Computed values

OsO$_4$ (I-42m, #121), at 2 GPa; rVV10; mean atomic volume: 14.2 Å^3/atom [observed: OsO4 (C2) at ambient pressure: volume 16.43 Å³/atom (diffraction)]